Relaxed structures from a DFT study of Se on O's site in Nb2O5 (C2/c)

They can include metastable forms and reference structures, such as a clean host or a free molecule. Learned potentials proposed many of the starting structures, and made any amorphous part.

A periodic cell (Nb20O49Se, charge +4), relaxed in DD-RSH-CAM with forces of up to 0.13 eV/Å left:
70
Lattice="6.3972 -7.3394 0.0298 -7.8231 -2.4465 5.3619 -4.9713 -7.3394 -5.4214" pbc="T T T"
Nb -0.65 -13.496 -4.079
O -5.29 -6.752 -4.062
Nb -3.51 -6.056 -4.08
Nb -3.501 -10.944 -4.035
O -1.711 -14.963 -3.382
O -1.718 -10.066 -3.404
O -4.238 -9.54 -2.844
O 2.161 -11.955 -2.737
O -7.065 -9.92 -2.671
O -0.754 -7.522 -2.674
O -0.733 -12.447 -2.644
O -3.228 -11.909 -2.073
O 3.115 -9.346 -2.092
O -3.223 -7.015 -2.083
Nb -4.247 -13.41 -1.448
O -6.088 -12.806 -1.437
Nb -1.396 -11.027 -1.401
Nb 2.259 -10.856 -1.356
Nb -4.15 -8.502 -1.401
Nb -7.776 -8.447 -1.404
Nb -1.463 -6.068 -1.403
O -5.966 -7.838 -1.282
O 0.327 -5.445 -1.301
O 0.41 -10.478 -1.24
Nb 2.022 -6.172 -0.97
O -8.878 -11.93 -0.804
O -2.5 -14.33 -0.744
O -2.47 -9.522 -0.714
O -2.549 -4.583 -0.674
O 3.965 -7.031 -0.634
O -4.957 -14.864 -0.144
O 1.433 -7.702 -0.112
O 1.477 -2.673 -0.128
O -7.882 -14.44 -0.008
O -7.855 -9.528 0.005
O -1.399 -7.126 0.011
O -1.431 -2.17 -0.009
O -1.424 -12.034 0.074
O -5.077 -9.646 0.207
O -10.336 -10.07 0.542
O -3.775 -7.64 0.52
O -3.997 -12.458 0.581
O -3.899 -2.719 0.642
O 2.439 -5.211 0.662
O -6.995 -7.057 1.238
Nb -8.64 -6.095 1.237
Se -4.798 -5.231 1.198
O -6.744 -11.636 1.298
Nb -8.548 -10.994 1.256
Nb -2.041 -8.594 1.25
O -0.305 -4.295 1.321
Nb -1.999 -3.502 1.251
Nb -4.978 -11.072 1.378
O -0.288 -9.263 1.36
Nb 1.485 -8.657 1.488
Nb -5.367 -7.881 1.504
O -3.233 -5.058 1.926
O -3.158 -10.028 2.027
O -9.634 -7.604 1.975
O -5.681 -4.442 2.425
O 0.73 -7.076 2.527
O -5.75 -9.428 2.589
O -2.178 -7.537 2.679
O -8.617 -5.085 2.692
O -4.757 -7.258 3.234
O -4.618 -2.092 3.341
Nb -2.782 -10.848 3.934
O -1.01 -10.311 4.038
Nb -2.851 -6.127 3.952
Nb -5.602 -3.593 4.123

A periodic cell (Nb20O49Se, charge +3, net moment 1 μB), relaxed in DD-RSH-CAM with forces of up to 0.12 eV/Å left:
70
Lattice="6.3972 -7.3394 0.0298 -7.8231 -2.4465 5.3619 -4.9713 -7.3394 -5.4214" pbc="T T T"
Nb -0.731 -13.487 -4.083
Nb -3.648 -11.117 -4.068
O -5.312 -6.757 -4.097
Nb -3.541 -6.16 -4.081
O -1.743 -15.029 -3.392
O -1.67 -10.071 -3.41
O 2.208 -11.87 -2.886
O -4.191 -9.562 -2.845
O -7.202 -10.078 -2.687
O -0.728 -12.471 -2.64
O -0.777 -7.542 -2.608
O -3.173 -11.873 -2.056
O 3.221 -9.325 -2.092
O -3.277 -6.992 -2.055
Nb -1.446 -10.759 -1.672
Nb 2.22 -10.783 -1.51
O 0.341 -10.238 -1.49
Nb -7.833 -8.524 -1.472
O -6.039 -7.914 -1.457
Nb -4.153 -13.427 -1.353
Nb -4.247 -8.536 -1.409
Nb -1.483 -6.084 -1.364
O -5.954 -12.779 -1.315
O 0.311 -5.52 -1.26
Nb 2.07 -6.272 -1.168
O -2.373 -14.328 -0.699
O -8.788 -11.89 -0.682
O -2.408 -9.467 -0.695
O -2.663 -4.603 -0.719
O 3.96 -7.03 -0.623
Se -5.678 -5.256 -0.299
O -4.905 -9.994 -0.184
O -4.85 -14.893 -0.115
O 1.446 -7.724 -0.106
O 1.482 -2.733 -0.064
O -0.899 -12.091 -0.026
O -7.824 -9.486 0.044
O -1.532 -2.254 0.041
O -7.812 -14.409 0.114
O -1.533 -7.08 0.103
O -3.76 -12.45 0.619
O -10.315 -10.088 0.629
O -4.046 -2.855 0.62
O -4.012 -7.67 0.678
O 2.413 -5.268 0.729
Nb -8.46 -10.907 1.238
O -6.668 -11.544 1.338
Nb -4.866 -10.933 1.305
Nb -8.599 -6.181 1.335
O -0.443 -4.356 1.291
Nb -2.285 -3.778 1.305
O -0.348 -9.212 1.407
Nb -2.115 -8.548 1.352
Nb 1.445 -8.672 1.459
O -6.78 -6.904 1.501
Nb -4.995 -6.562 1.834
O -3.119 -10.051 1.99
O -9.55 -7.628 2.021
O -3.246 -5.288 2.035
O -5.587 -9.41 2.554
O 0.782 -7.074 2.604
O -5.653 -4.743 2.645
O -8.552 -5.11 2.731
O -2.206 -7.548 2.814
O -4.654 -2.146 3.337
O -4.681 -7.053 3.605
Nb -2.803 -10.958 4.055
Nb -2.747 -6.046 4.108
Nb -5.639 -3.707 4.077
O -7.414 -3.035 4.068

A periodic cell (Nb20O49Se, charge +2), relaxed in DD-RSH-CAM with forces of up to 0.33 eV/Å left:
70
Lattice="6.3972 -7.3394 0.0298 -7.8231 -2.4465 5.3619 -4.9713 -7.3394 -5.4214" pbc="T T T"
Nb -0.75 -13.5 -4.101
Nb -3.622 -11.1 -4.062
O -5.322 -6.746 -4.09
Nb -3.549 -6.148 -4.073
O -1.751 -15.024 -3.398
O -1.693 -10.091 -3.395
O 2.221 -11.854 -2.908
O -4.188 -9.564 -2.842
O -0.775 -12.449 -2.687
O -7.229 -10.107 -2.681
O -0.795 -7.555 -2.599
O 3.205 -9.333 -2.069
O -3.295 -6.989 -2.051
O -3.198 -11.884 -2.046
Nb -1.449 -10.819 -1.583
Nb 2.183 -10.813 -1.488
O 0.33 -10.224 -1.495
O -6.068 -8.042 -1.496
Nb -4.175 -13.43 -1.355
Nb -7.876 -8.568 -1.449
Nb -4.261 -8.549 -1.403
Nb -1.491 -6.084 -1.372
O -5.978 -12.79 -1.324
O 0.302 -5.506 -1.28
Nb 2.072 -6.219 -1.215
O -2.388 -14.333 -0.692
O -8.807 -11.894 -0.684
O -2.428 -9.482 -0.688
O -2.647 -4.605 -0.725
O 3.944 -7.024 -0.641
Se -5.662 -5.352 -0.416
O -4.913 -10.011 -0.165
O -4.866 -14.905 -0.124
O -0.926 -12.065 -0.064
O 1.437 -7.675 -0.109
O 1.471 -2.721 -0.065
O -1.513 -2.244 0.044
O -7.83 -14.415 0.087
O -7.862 -9.512 0.059
O -1.53 -7.081 0.093
O -3.785 -12.455 0.616
O -10.335 -10.093 0.646
O -4.01 -2.798 0.617
O -4 -7.676 0.666
O 2.407 -5.256 0.707
O -6.696 -11.567 1.337
Nb -8.505 -10.97 1.276
Nb -4.895 -10.958 1.319
Nb -2.126 -8.555 1.349
Nb -8.589 -6.173 1.317
O -0.43 -4.338 1.299
Nb -2.271 -3.761 1.288
O -0.355 -9.204 1.386
Nb 1.444 -8.646 1.423
O -6.787 -6.868 1.513
Nb -4.978 -6.476 1.746
O -3.136 -10.054 1.987
O -9.543 -7.627 2.004
O -3.242 -5.275 2.01
O -5.615 -9.437 2.55
O 0.772 -7.07 2.599
O -8.567 -5.095 2.717
O -5.663 -4.714 2.656
O -2.206 -7.548 2.803
O -4.674 -2.136 3.336
O -4.695 -7.035 3.548
Nb -2.828 -10.964 4.038
Nb -2.784 -6.047 4.085
Nb -5.662 -3.687 4.077
O -7.44 -3.021 4.055

A periodic cell (Nb20O49Se, charge +1, net moment 1 μB), relaxed in DD-RSH-CAM with forces of up to 0.25 eV/Å left:
70
Lattice="6.3972 -7.3394 0.0298 -7.8231 -2.4465 5.3619 -4.9713 -7.3394 -5.4214" pbc="T T T"
Nb -0.722 -13.491 -4.069
Nb -3.558 -11.067 -4.051
Nb -3.497 -6.12 -4.075
O -5.3 -6.709 -4.034
O -1.732 -15.017 -3.4
O -1.725 -10.092 -3.392
O 2.259 -11.798 -2.936
O -4.193 -9.529 -2.843
O -7.219 -10.099 -2.685
O -0.795 -12.453 -2.638
O -0.78 -7.56 -2.593
O -3.231 -11.883 -2.042
O 3.24 -9.297 -2.04
O -3.264 -6.979 -2.038
Nb 2.185 -10.779 -1.497
O -6.061 -8.066 -1.454
Nb -4.174 -13.439 -1.367
Nb -1.455 -10.932 -1.409
O 0.343 -10.284 -1.432
Nb -7.862 -8.583 -1.422
Nb -4.222 -8.549 -1.389
Nb -1.462 -6.059 -1.378
O -5.978 -12.798 -1.335
O 0.345 -5.496 -1.285
Nb 2.104 -6.202 -1.209
O -2.509 -4.542 -0.75
O -2.412 -14.352 -0.7
O -8.801 -11.905 -0.695
O -2.435 -9.439 -0.703
O 3.977 -7 -0.622
Se -5.296 -5.499 -0.534
O -4.886 -14.941 -0.161
O -4.902 -10.028 -0.165
O 1.469 -7.672 -0.11
O 1.488 -2.719 -0.086
O -7.821 -14.406 0.108
O -1.415 -11.976 0.062
O -7.871 -9.544 0.06
O -1.526 -7.052 0.098
O -1.476 -2.196 0.081
O -10.334 -10.101 0.641
O -3.985 -2.805 0.61
O -3.915 -12.514 0.663
O -3.981 -7.724 0.741
O 2.428 -5.243 0.715
Nb -8.537 -11.028 1.318
Nb -4.904 -10.967 1.325
Nb -2.117 -8.557 1.346
Nb -8.58 -6.101 1.3
O -0.385 -4.306 1.324
Nb -2.226 -3.769 1.291
O -6.706 -11.577 1.371
O -0.329 -9.201 1.356
Nb 1.469 -8.65 1.414
O -6.782 -6.832 1.471
Nb -4.985 -6.451 1.729
O -3.117 -10.061 1.98
O -9.542 -7.635 1.972
O -3.19 -5.275 2.02
O -5.604 -9.435 2.565
O 0.778 -7.078 2.586
O -5.635 -4.702 2.623
O -2.169 -7.57 2.818
O -8.569 -5.109 2.753
O -4.668 -2.144 3.328
O -4.653 -7.035 3.532
O -7.412 -3.018 4.039
Nb -2.816 -10.948 4.058
Nb -2.778 -6.06 4.083
Nb -5.641 -3.683 4.067

A periodic cell (Nb20O49Se), relaxed in DD-RSH-CAM with forces of up to 0.35 eV/Å left:
70
Lattice="6.3972 -7.3394 0.0298 -7.8231 -2.4465 5.3619 -4.9713 -7.3394 -5.4214" pbc="T T T"
Nb -0.725 -13.486 -4.064
Nb -3.49 -6.122 -4.068
Nb -3.554 -11.047 -4.027
O -5.302 -6.704 -4.022
O -1.726 -15.007 -3.396
O -1.728 -10.092 -3.381
O 2.243 -11.801 -2.94
O -4.188 -9.515 -2.794
O -7.218 -10.082 -2.692
O -0.793 -12.456 -2.625
O -0.747 -7.558 -2.603
O -3.221 -6.992 -2.056
O -3.239 -11.89 -2.035
O 3.232 -9.314 -2.03
Nb 2.164 -10.781 -1.501
Nb -4.197 -13.437 -1.36
O -6.002 -12.822 -1.355
Nb -1.453 -10.943 -1.389
O 0.333 -10.25 -1.446
Nb -7.865 -8.576 -1.423
O -6.069 -8.04 -1.437
Nb -1.457 -6.052 -1.374
Nb -4.223 -8.502 -1.349
O 0.359 -5.495 -1.29
Nb 2.137 -6.147 -1.25
O -2.455 -4.521 -0.757
O -2.423 -14.356 -0.698
O -8.804 -11.91 -0.697
O -2.426 -9.446 -0.713
O 3.984 -6.998 -0.624
Se -5.258 -5.462 -0.496
O -4.893 -14.958 -0.167
O -4.907 -10.042 -0.171
O 1.49 -7.636 -0.103
O 1.48 -2.7 -0.06
O -7.829 -14.406 0.105
O -1.506 -11.963 0.091
O -7.873 -9.551 0.051
O -1.52 -7.051 0.098
O -1.467 -2.181 0.089
O -10.33 -10.106 0.643
O -3.98 -2.797 0.597
O -3.962 -12.54 0.666
O 2.434 -5.22 0.723
O -3.942 -7.82 0.76
Nb -8.533 -11.034 1.322
Nb -4.903 -10.982 1.315
O -0.323 -9.205 1.327
Nb -2.141 -8.568 1.347
Nb -8.562 -6.115 1.306
O -0.38 -4.292 1.339
Nb -2.221 -3.76 1.285
O -6.709 -11.594 1.36
Nb 1.458 -8.632 1.388
O -6.825 -6.868 1.484
Nb -4.997 -6.388 1.59
O -3.109 -10.099 1.989
O -9.562 -7.648 1.972
O -3.174 -5.264 2.008
O -5.604 -9.465 2.571
O 0.777 -7.082 2.592
O -5.635 -4.73 2.658
O -2.146 -7.591 2.822
O -8.573 -5.122 2.768
O -4.668 -2.145 3.324
O -4.627 -7.049 3.493
O -7.414 -3.016 4.035
Nb -2.816 -10.951 4.05
Nb -2.82 -6.081 4.062
Nb -5.637 -3.676 4.069

A periodic cell (Nb20O49Se, charge +5, atomic moments summing to 0.8 μB), relaxed in r2SCAN with forces of up to 0.18 eV/Å left:
70
Lattice="6.3972 -7.3394 0.0298 -7.8231 -2.4465 5.3619 -4.9713 -7.3394 -5.4214" pbc="T T T"
Nb -0.622 -13.521 -4.055
Nb -3.536 -10.961 -4.065
Nb -3.547 -6.008 -4.08
O -5.273 -6.911 -4.037
O -1.711 -15.017 -3.401
O -1.738 -10.107 -3.423
O -4.325 -9.501 -2.965
O 2.099 -11.926 -2.825
O -7.026 -9.954 -2.565
O -0.674 -12.489 -2.541
O -0.699 -7.571 -2.548
O -3.225 -11.86 -2.064
O 3.165 -9.31 -2.087
O -3.197 -6.958 -2.089
Nb -4.236 -13.41 -1.487
Nb -4.131 -8.48 -1.459
O -6.063 -12.658 -1.38
Nb -1.381 -11.005 -1.394
Nb 2.268 -10.801 -1.382
Nb -7.75 -8.446 -1.39
Nb -1.424 -6.043 -1.383
O 0.36 -5.307 -1.335
O 0.422 -10.349 -1.242
O -5.947 -7.734 -1.188
Nb 2.04 -6.134 -0.999
O -2.501 -14.301 -0.774
O -8.875 -11.904 -0.783
O -2.472 -9.453 -0.74
O 3.972 -6.964 -0.653
O -2.588 -4.581 -0.661
O -5.004 -14.901 -0.258
O 1.431 -7.777 -0.232
O 1.405 -2.73 -0.244
O -7.84 -14.418 0.092
O -5.065 -9.724 0.079
O -7.806 -9.497 0.121
O -1.322 -7.078 0.114
O -1.422 -2.118 0.081
O -1.377 -11.966 0.162
O -3.766 -7.588 0.526
O -3.97 -12.537 0.577
O -10.333 -10.098 0.599
O 2.445 -5.257 0.7
O -3.947 -2.859 0.661
O -6.958 -7.005 1.224
Se -4.812 -5.164 1.232
O -6.747 -11.816 1.305
Nb -4.99 -11.131 1.332
Nb -8.514 -11.022 1.3
O -0.303 -9.397 1.34
Nb -2.028 -8.577 1.263
Nb -8.618 -6.062 1.277
O -0.325 -4.459 1.324
Nb -1.972 -3.505 1.269
Nb 1.448 -8.648 1.444
Nb -5.414 -8.023 1.395
O -3.195 -10.034 2.004
O -9.608 -7.634 1.97
O -3.25 -5.099 1.976
O 0.671 -7.051 2.401
O -5.781 -4.473 2.399
O -5.834 -9.53 2.528
O -2.126 -7.549 2.782
O -8.567 -5.088 2.814
O -4.768 -7.286 3.114
O -4.612 -2.088 3.34
Nb -2.743 -10.796 3.933
O -0.991 -10.145 4.036
Nb -2.797 -6.103 3.988
Nb -5.597 -3.542 4.21
